Simulation summary

Q: What does HSE give for GdTlS2 in R-3m, #166?
A: The theoretical largest spacing between adjacent energy levels near the Fermi level is 2.113 eV, the theoretical HOMO-LUMO energy gap ΔE_HL is 2.113 eV and the largest atomic spin magnetic moment is 7.015 μ_B.

Q: What does rVV10 give for an antimony-for-tantalum substitution (Sb_Ta) in 2Ha-TaSe2 (1 in 8) (remark: doubtful: the cells may differ in a second way, such as a distortion that only some of them made, so their differences needn't come from the stated change)?
A: The DOS within ~0.4 eV of E_F is 0.605 states/eV per atom.

Task: estimate the r²SCAN result for RaI3Br in P1, #1.
Answer: ΔH_f -1.48 eV atom⁻¹

Task: estimate the PET-OMAD-S (machine-learned potential) result for MgCd4S3TeSe in Pm, #6.
Answer: bulk modulus B_0 52 GPa

Q: What does HSE give for TaNbCN in P3m1?
A: The DOS within ~0.4 eV of E_F is 0.305 states/eV per atom.

Q: What does r²SCAN give for MgZn2HgSTe3 in Amm2, #38?
A: The cell volume per atom is 29.0 Å³ per atom.

Task: estimate the MS-B86bl result for HfNi6Sn in P4/mmm, #123.
Answer: DOS within ~0.4 eV of E_F 0.602 states/eV per atom

Q: What does r2SCAN+rVV10 give for an atomically thin sheet of MgMn2O8 in P-3m1, #164 (1 layer)?
A: The CBM depth below vacuum is 6.62 eV.

Q: What does r2SCAN+rVV10 give for the (001) surface of LiFeSn2O6 in C2/c (11.0 Å film) (remark: not the ground state)?
A: The ionization energy is 6.79 eV.

Q: What does HSE give for a (010) slab of WMoGe4 in Cmmm, #65 (12.3 Å film)?
A: The theoretical E_gap is 0.00 eV.

Task: estimate the HSE result for a (001) slab of KMnO4 in Pnma, #62 (11.1 Å film).
Answer: γ_surf 0.11 J/m2

Q: What does GGA-PBEsol give for Ba3In2O5Se in P4/mmm?
A: The a-axis length is 4.209 Å and the c is 11.50 Å.

Task: estimate the HISS result for an atomically thin sheet of TaGeTe4.
Answer: WF 4.60 eV

Task: estimate the vdW-DF-cx result for a (110) film of ZrAg4 (about 14 Å thick ({210} on the underlying cubic axes), with Au for the outermost Ag).
Answer: WF 4.74 eV

Q: What does r²SCAN give for a selenium-for-sulfur substitution (Se_S) in RbAuHgS2 in P-1, #2 (1 in 12)?
A: The theoretical largest spacing between adjacent energy levels near the Fermi level is 1.760 eV and the theoretical HOMO-LUMO energy gap ΔE_HL is 1.760 eV.

Q: What does B1WC give for In3Ga3AsSb5 in P3m1, #156 (remark: doubtful)?
A: The theoretical largest spacing between adjacent energy levels near the Fermi level is 0.242 eV and the theoretical HOMO-LUMO energy gap ΔE_HL is 0.242 eV.

Task: estimate the HSE result for a neutral O interstitial in LaPO4 in P6222 (36-atom cell).
Answer: theoretical largest spacing between adjacent energy levels near the Fermi level 6.769 eV and theoretical HOMO-LUMO energy gap ΔE_HL 6.769 eV
As measured, undoped LaPO4 (P21/c) has an optical gap of 8.0 eV (host exciton creation energy near 10 K).

Task: estimate the DFT-LDA result for an atomically thin sheet of TaSe2H in R3m, #160 (1 layer).
Answer: theoretical minimum direct energy gap 2.499 eV

Q: What does r²SCAN give for Ca3SiS in Imma, #74?
A: The hole effective mass (harmonic mean over directions) is 0.775 m₀, the G_VRH is 17.82 GPa, the Hill-averaged Young's modulus is 46.70 GPa, the VRH Poisson's ratio is 0.310, the longitudinal sound velocity v_l (polycrystalline) is 5.548 km/s and the speed of sound (shear waves, polycrystal) is 2.911 km/s.

Task: estimate the DFT-LDA result for a (110) slab of Sc3BiTe2 in I4/mmm, #139 (11.7 Å film).
Answer: DOS within ~0.2 eV of E_F 0.710 states/eV per atom

Q: What does rVV10 give for an atomically thin sheet of ScSbSe3 in P2_1/m, #11 (2 layers)?
A: The cleavage energy E_cl is 0.35 J/m2.

Task: estimate the HSE result for the (100) surface of Sc2In3 in P4/m (3.5 Å film) (remark: doubtful).
Answer: DOS within ~0.2 eV of E_F 0.758 states/eV per atom

Task: estimate the r²SCAN result for TiMo3N4 in P63/mmc.
Answer: DOS within ~0.4 eV of E_F 0.446 states/eV per atom

Q: What does DFT-LDA give for a (100) slab of V3C in Pnma, #62 (8.2 Å film)?
A: The DOS within ~0.2 eV of E_F is 0.947 states/eV per atom.

Task: estimate the TM result for an indium-for-aluminum substitution (In_Al) (next to 9 Al and 3 Ni) in NiAl in P-3m1, #164 (1 in 27) (remark: doubtful: the cells may be in different spin or electronic states, so their differences needn't come from the stated change).
Answer: total magnetization of the cell 8.78 μ_B

Task: estimate the GGA-PBEsol result for a neutral niobium vacancy defect (Vac_Nb) (next to 8 Nb) in Nb3Mo in P4/mmm, #123 (32-atom cell).
Answer: DOS within ~0.4 eV of E_F 1.043 states/eV per atom

Q: What does r²SCAN give for a lead-for-tantalum substitution (Pb_Ta) in D022 TaPd3 in I4/mmm, #139 (1 in 9)?
A: The DOS within ~0.4 eV of E_F is 0.378 states/eV per atom.

Q: What does HSE give for a (110) slab of half-Heusler MnRhSb (10.6 Å film) (remark: doubtful: it includes the strain energy of another functional's geometry)?
A: The γ_surf is 1.14 J/m2.

Q: What does GGA-PBEsol give for a (100) slab of BaAuSn3 in I4mm, #107 (7.5 Å film)?
A: The WF is 3.82 eV.

Task: estimate the r2SCAN+rVV10 result for an atomically thin sheet of TiSnPtSe6 in P312, #149 (4 layers).
Answer: average distance from each atom to its closest neighbor 2.537 Å, distance between the outermost atomic planes 21.35 Å and average layer spacing d_avg 6.125 Å

Task: estimate the HSE result for Ba2SrFe2PbO9 in P-3m1.
Answer: largest atomic spin magnetic moment 3.728 μ_B

Q: What does SevenNet-l3i5 (machine-learned potential) give for RhGaO4 in I4_1md, #109?
A: The cell volume per atom is 10.6 Å³ per atom.